| Compound | Space group | System | Functional | Remark | Result | measured |
|---|---|---|---|---|---|---|
| WFeO₄Cl | Pmmn | spins up-down-up-down | rev-vdW-DF2 | - | highest spin magnetic moment among all atomic sites 3.879 Bohr magnetons; relative energy ΔE (FM start = 0) -22.74 meV per Fe atom | - |
| BaIrGeO6 | P312 | +2% biaxial strain in the (0001) plane, other dimensions held | HSE06 | - | highest spin magnetic moment among all atomic sites 1.576 Bohr magnetons | - |
| Co₂Ag₂TeO₆ | C2/m | - | HSE06 | - | highest spin magnetic moment among all atomic sites 2.709 Bohr magnetons | - |
| CrMgRbCsH₆ | P3m1 | spins ferromagnetic | r2SCAN+rVV10 | - | highest spin magnetic moment among all atomic sites 1.579 Bohr magnetons | - |
| VGdO₄ | P4/nbm | - | HSE12s | - | highest spin magnetic moment among all atomic sites 6.975 Bohr magnetons | - |
| CuFeSr₂O₄ | C2/m | at 1.5 GPa | r2SCAN | - | highest spin magnetic moment among all atomic sites 2.581 Bohr magnetons | - |
| BaLa2FeS5 | I4/mcm | spins ferromagnetic | revM06 | - | highest spin magnetic moment among all atomic sites 3.525 Bohr magnetons | - |
| Ba2EuSb2 | P-3m1 | - | EV93 | - | highest spin magnetic moment among all atomic sites 6.666 Bohr magnetons | - |
| Ti₂ZrCr₂CN₄ | Imm2 | - | HSE06 | - | highest spin magnetic moment among all atomic sites 2.728 Bohr magnetons | - |
| H₄MnO₂Cl₂ | C2/m | - | PBEsol | not the ground state | highest spin magnetic moment among all atomic sites 4.456 Bohr magnetons | - |
| CsMnCl3 | Pm-3m | -1.5% biaxial strain in the (001) plane | r2SCAN | - | highest spin magnetic moment among all atomic sites 4.338 Bohr magnetons | - |
| Re₃Se₂Te₄ | P-6m2 | - | HISS | - | highest spin magnetic moment among all atomic sites 1.079 Bohr magnetons | - |
| K3CrO8 | I-42m | - | PBEsol+SOC | - | highest spin magnetic moment among all atomic sites 1.096 Bohr magnetons; maximum absolute m_orb over all atomic sites 0.029 Bohr magnetons | - |
| VGaF3 | Pm-3m | +2% biaxial strain in the (001) plane, other dimensions held | HSE06 | - | highest spin magnetic moment among all atomic sites 2.429 Bohr magnetons; energy relative to the unstrained structure 6.270 meV atom⁻¹; mean in-plane normal stress in the tension-positive convention 3.329 GPa | - |
| IrNO₂F₆ | Cmmm | - | r2SCAN+D3(BJ) | - | highest spin magnetic moment among all atomic sites 1.318 Bohr magnetons | - |
| CuF2 | Cmce | on the lattice of AuF2 | optB88-vdW | doubtful: the run may have ended in a false, metastable or unconverged electronic or spin state | highest spin magnetic moment among all atomic sites 0.000 Bohr magnetons | CuF2 (P21/c): ordered moment 0.75 μB (for Cu, at 1.9 K, by neutron diffraction, on a powder) |
| VZrHf₂O₈ | P-42m | - | HSE06 | - | highest spin magnetic moment among all atomic sites 0.971 Bohr magnetons | - |
| MnSc₂GeO₆ | R3 | - | r2SCAN | - | highest spin magnetic moment among all atomic sites 4.481 Bohr magnetons | - |
| MnCs₂Cl₅Br | I4mm | spins parallel | PBEsol+U | - | highest spin magnetic moment among all atomic sites 3.089 Bohr magnetons | - |
| Au₃CoKC₆N₆ | P312 | - | HSEsol | doubtful: the run may have ended in a false, metastable or unconverged electronic or spin state | highest spin magnetic moment among all atomic sites 0.951 Bohr magnetons | - |
| C₈H₅NiS₅ | P2₁ | at 1.5 GPa | r2SCAN+rVV10 | - | highest spin magnetic moment among all atomic sites 0.452 Bohr magnetons | - |
| CrUBa₂O₆ | P4/mmm | P4/mmm order with 67% unlike pairs | r2SCAN | - | highest spin magnetic moment among all atomic sites 2.780 Bohr magnetons | - |
| CrCuRb₂Cl₆ | P-3m1 | spins up-up-down | r2SCAN | - | highest spin magnetic moment among all atomic sites 2.732 Bohr magnetons; relative energy (ferromagnetic start = 0) -0.002 meV per Cr atom | - |
| WMnRaO₆ | P312 | at 6 GPa | HSE12s | - | highest spin magnetic moment among all atomic sites 3.048 Bohr magnetons | - |